Calculated properties

We ran PW91 on an isolated sheet of BiSbSe2Te and found that its electron affinity (EA) is 4.76 eV.

When Ba3SSi in Pm-3m is calculated with DFT-PBEsol, the atomic volume is 40.3 Å³/atom.

We ran PBEsol+D3(BJ) on blue gold (AuIn2) and found that its atomic volume is 22.4 Å³/atom. In experiments on AuIn2 (Fm-3m), the volume is 22.91 Å³/atom (diffraction).

When AlN in F-43m is calculated with GW (G0W0 from PBE), the calculated band-gap energy is 4.62 eV. In experiments on AlN (F-43m), the band gap is 5.34 eV (zincblende).

When IrMn2Pd in C2/m (+2% (001) biaxial strain) is calculated with MACE-MPA-0 (machine-learned potential), the atomic volume is 14.8 Å³/atom.

When CrN2Zr in P4/mmm is calculated with DFT-HSE06, the max. atomic spin moment m_s is 2.745 μ_B.

We ran GW (G0W0 from PBE) on sinoite (N2OSi2) (+3% (001) biaxial strain) and found that its calculated direct band gap is 6.665 eV.

When CSi5 in P-6m2 is calculated with revTPSS, the DOS near E_F (about ±0.4 eV) is 0.131 states/eV per atom.

We ran PET-MAD-S 1.6 (machine-learned potential) on MgPb4SSe4 in I4mm and found that its formation energy from the elements is -0.80 eV/atom.

We ran DFT-PBE on C5Ti8 in R-3m (uniaxial strain ∥ [0001]: -1.5%) and found that its average strain perpendicular to the loading direction is 0.283 %.

We ran DFT (LDA) on Ag2InMg in Fm-3m and found that its atomic volume is 17.5 Å³/atom.

When w-BN (uniaxial strain ∥ [11-20]: -2.4%) is calculated with DFT-PBE, the static ε_r is 6.8. Measurements on unstrained BN (phase not stated) find a static permittivity of 7.1 (298 K, from infrared measurement).